Computed values

Q: What does PBEsol give for NiPt2CoSi4 (Pm) (biaxially strained by -1% in the (010) plane)?
A: The energy difference ΔE with respect to the unstrained lattice is 1.529 meV atom⁻¹ and the average in-plane stress (tensile positive) is -2.015 GPa.

Q: What does GW (G₀W₀@PBE) give for SnSiO4 (Cmmm)?
A: The calculated band gap is 4.14 eV.

Q: What does PBE give for aluminium (Fm-3m)?
A: The electronic density of states near the Fermi level (within about 0.2 eV) is 0.409 states/eV per atom, the Fermi velocity averaged over the Fermi surface is 14.19 10⁵ m/s, the Hill-averaged shear modulus G_H is 27.85 GPa, the modulus of elasticity (Hill average) is 74.73 GPa, the ν (Hill average) is 0.342 and the longitudinal acoustic velocity (polycrystalline average) is 6.521 km/s.
Experiment gives it a shear modulus of 25 GPa, a Young's modulus of 70 GPa (bulk), a Poisson's ratio of 0.34 and a longitudinal speed of sound of 6420 m/s (298 K, rolled).

Q: What does r²SCAN+SOC give for Ta4AlC3 (P63/mmc) (-1.2% biaxial strain in the (0001) plane)?
A: The electronic density of states near the Fermi level (within about 0.4 eV) is 0.296 states/eV per atom.

Task: estimate the PBE+D3(BJ) result for gamma-indium(II) selenide (R3m) (remark: without LO-TO splitting).
Answer: highest Γ-point phonon frequency 222 cm-1
As measured, it has a highest zone-centre phonon of 227 cm⁻¹ (gamma (layered), Raman).

Q: What does PET-OMAD-S (machine-learned potential) give for Al2InAs2Sb (P3m1)?
A: The Hill-averaged shear modulus G_H is 25.42 GPa, the modulus of elasticity (Hill average) is 65.98 GPa, the elastic stiffness c11 is 87.04 GPa, the elastic stiffness c12 is 37.76 GPa, the elastic stiffness c13 is 31.92 GPa and the elastic stiffness c33 is 114.1 GPa.

Q: What does MACE-MPA-0 (machine-learned potential) give for fluorite-type In2Au?
A: The K_0 is 52 GPa.

Task: estimate the PBE result for Nb3TiC3Si (P3m1).
Answer: electronic density of states near the Fermi level (within about 0.4 eV) 0.397 states/eV per atom